DFT results

The (0001) surface plane of W₄Mo₅Se₆S₃₆ (P3) (against: water) was studied in HSE06, as a correction to r²SCAN+rVV10 (remark: about 0.4 eV more on a face of like energy), where its IP (HSE06) equals 5.77 eV and its E_vac − EC (HSE06) equals 3.47 eV.
Within the study of a defect (r²SCAN+rVV10, along one configuration coordinate), Sb on Te's site in SrCa2Te2I2 (R-3m) is found to have a room-temperature linewidth of the acceptor emission band of 0.36 eV and a defect electron-phonon coupling strength (Huang-Rhys S) of 22.0.
ReOsSi2P (Pbcn) was studied in r²SCAN, where its formation energy from the elements equals -0.38 eV/atom.
Within r²SCAN, LaP₃O₉ (C222₁) is found to have a r2SCAN high-frequency relative permittivity of 2.65.
Ba₄La₂Fe₃GaO₁₂F₂ (P4mm) was studied in r²SCAN+U, where its largest atom-resolved magnetic moment equals 3.88 μB and its saturation magnetic polarisation Js equals 0.00 T.
Within r²SCAN, ZnScGaTiO6 (P21/m) is found to have a density of 4.69 g/cm^3 and an E_coh per atom of 5.76 eV/atom.
Within the study of a defect (r²SCAN+rVV10, against HSE06's band edges), the point defect In_Sn in YSnI₅ (C2/m) is found to have an E_form (mid-gap Fermi level, growth conditions favoring the defect) of 0.20 eV.
Zr₁₂Si₈SeS₃ (P2₁/m) was studied in r²SCAN, where its bulk modulus B equals 135 GPa.
Within GGA-PBEsol, Pd (P6̄2m) is found to have a bulk modulus B of 191 GPa. Experiment gives Pd (Fm-3m) a bulk modulus of 181 GPa.
Within r²SCAN+U, SrVSi₂O₆ (C2/c) is found to have a density of 4.07 g/cm^3.
V-phase Sc₂AlSi₂ was studied in GGA-PBEsol, where its net magnetization equals 0.00 μB/atom.
Y₄Si₂PO₈Cl (P2₁/m) was studied in r²SCAN, where its calculated Eg^dir equals 2.63 eV and its calculated energy gap including spin-orbit interaction equals 2.63 eV.